Computed values

At the HSE12 level, TaIr (No. 123) shows a calculated band gap of 0.00 eV. At the r²SCAN+D3(BJ) level, Hf4Te3Se (No. 107) shows a calculated band gap of 0.00 eV. At the WC level, MgGaAlSeSTe2 (P1) (+0.5% biaxial strain in the (010) plane) shows a calculated band gap of 1.67 eV. According to LDA, In3SbSe2 (No. 71) (P = 0.5 GPa) has a calculated band gap of 0.00 eV. At the HSE12s level, TiPt3In2 (No. 123) shows a calculated band gap of 0.00 eV. In the lab, TaSe2 (P63/mmc) shows a band gap of 0 eV (a metal, no gap). According to LDA, 4H(a)-TaSe2 has a calculated band gap of 0.00 eV. According to mBJ, LaYO2 (No. 166) (P = 4.5 GPa) has a calculated band gap of 0.00 eV. At the HSE06 level, Ti4CoNi7 (P2/m) shows a calculated band gap of 0.00 eV. At the r²SCAN+rVV10 level, GeSi10C (No. 156) shows a calculated band gap of 0.00 eV. According to r²SCAN+SOC, MoCuZn (No. 99) has a calculated band gap of 0.00 eV. According to HSE06, CuIn (P6/mmm) has a calculated band gap of 0.00 eV. According to r²SCAN+D3(BJ)-ATM, In3GaSe2S2 (No. 160) (under biaxial strain of +2% in the (0001) plane) has a calculated band gap of 0.73 eV. At the r²SCAN level, RbK3Zn2Se4 (No. 8) shows a calculated band gap of 2.74 eV. According to r²SCAN, Hf6NiGe2 (No. 189) (-0.5% axial strain in the [0001] direction) has a calculated band gap of 0.00 eV. At the M08-SO level, TiSi3C4 (No. 115) shows a calculated band gap of 4.39 eV. At the DD-r²SCANH level, Mg7ZnO8 (No. 65) shows a calculated band gap of 7.13 eV.